First-principles data

PBE predicts that PbCdF4 (P4/mmm) (+3% [110] uniaxial strain) has a volume of 15.9 Å³ per atom. GFN1-xTB (tight binding) predicts that ordered Ge0.375Si0.625 (Amm2) has a lowest optical phonon at the zone centre (negative if imaginary) of 65.80 cm⁻¹. HSE06@PBE predicts that Cs6ZnSnS6 (Cm) has a calculated smallest direct gap of 3.068 eV. LDA predicts that Ga2NP (P3m1) has a density of states within about 0.2 eV of the Fermi level of 0.088 states/eV per atom. PBE+D4 gives rock-salt LaP (Fm-3m) a bulk modulus of 78 GPa. In experiments on LaP (Fm-3m), the bulk modulus is 67 GPa. PBE predicts that H4MnO2BrCl (Cm) (remark: doubtful) has a hole mass (harmonic mean over directions) of 2.038 m_e. SevenNet-0 (machine-learned potential) predicts that LiTaO3 (Cmcm) has a volume of 14.6 Å³ per atom. When LiTaO3 (R3c) is measured, the volume is 10.56 Å³/atom (diffraction). PET-OMat-S (machine-learned potential) gives Al2GaSb2As (P3m1) (remark: without LO-TO splitting) a highest zone-center phonon frequency of 346 cm⁻¹. GFN1-xTB (tight binding) predicts that AlB5N6 (R32) (+1.6% [11-20] uniaxial strain) (remark: doubtful: it relaxed to a cell whose proportions differ from the given one's by over 8%) has a mean electron effective mass of 1.24 electron masses. PBE predicts that Nb2SnC MAX phase has a formation energy of -0.50 eV per atom. SevenNet-0 (machine-learned potential) predicts that LaHfNO2 (Pmma) has a formation energy of -2.79 eV per atom. PBEsol gives K2SrC2O6 (R-3m) a volume of 14.8 Å³ per atom. PBE+D3(BJ) predicts that ReMoS3Se (P3m1) has a calculated band gap of 0.00 eV. EAM (force field) gives bcc Ni an energy relative to the fcc structure of 112.0 meV/atom. PET-OMAD-S (machine-learned potential) predicts that In3CuS3Te2 (P-62m) has a formation energy of -0.15 eV per atom. PBE gives ScBi2FeO6 (R3) a largest spin moment on one atom of 3.880 μB. PBE gives HfNbCo2Si2 (Pmc21) a density of 8.861 g/cm³, a mean distance to the nearest neighbour of 2.425 Å, a lattice constant a of 3.733 Å, a lattice constant b of 7.094 Å, a lattice constant c of 6.303 Å and a mean distance from the Nb site to its 16 nearest neighbours of 2.928 Å. PBEsol gives Rb4HCl3 (I4/mmm) a density of 2.789 g/cm³, a mean distance to the nearest neighbour of 3.165 Å, a lattice constant a of 6.455 Å and a lattice constant c of 25.68 Å. PBE predicts that CoPt2PdSi4 (Pm) has a formation energy of -0.62 eV per atom. PBE gives ordered Mg0.5Zn0.5O (P4/mmm) (-1.6% [110] uniaxial strain) an energy relative to the unstrained cell of 1.492 meV/atom and a uniaxial stress, positive in tension of -2.953 GPa. HSE06 predicts that InS (P63/mmc) has a calculated band gap of 1.74 eV. Measurements on InS (Pnnm) find a band gap of 1.9 eV (single crystal, 300 K, optical measurements). r²SCAN gives ScAgSTe (Pmm2) a formation energy of -1.06 eV per atom. TPSS gives HfTa3C4 (C2/m) a density of states within about 0.2 eV of the Fermi level of 0.290 states/eV per atom. PBE+D3(BJ) predicts that trigonal Te ((10-10) plane strained biaxially by -1.5%, remaining dimensions unchanged) has a lowest optical phonon at the zone centre (negative if imaginary) of 81.91 cm⁻¹. PET-OMat-S (machine-learned potential) predicts that NbP (I41md) (biaxially strained by +1.5% in the (001) plane) has a lowest optical phonon at the zone centre (negative if imaginary) of 175.2 cm⁻¹. PET-OMat-S (machine-learned potential) gives W2MoO9 (Cmmm) a lowest optical phonon at the zone centre (negative if imaginary) of -326.5 cm⁻¹. PET-OMat-S (machine-learned potential) predicts that InSc5N6 (R32) has a bulk modulus of 155 GPa. MACE-MPA-0 (machine-learned potential) predicts that InScO3 (R-3) has a volume of 12.6 Å³ per atom. PBE predicts that CoAuCu (P3m1) (at a pressure of 10 GPa) has a density of states within about 0.2 eV of the Fermi level of 0.891 states/eV per atom and a largest spin moment on one atom of 1.800 μB. PBEsol predicts that ScInGa2O6 (R3) (R3 order with 46% unlike pairs) has a formation energy of -2.25 eV per atom. LDA predicts that CsKNO8Br (I-4m2) has a volume of 15.8 Å³ per atom. AM05 predicts that Hf4Cr3N7 (C2/m) has a density of states within about 0.4 eV of the Fermi level of 0.342 states/eV per atom, a spin polarisation near the Fermi level of -3.79 % and a largest spin moment on one atom of 2.215 μB.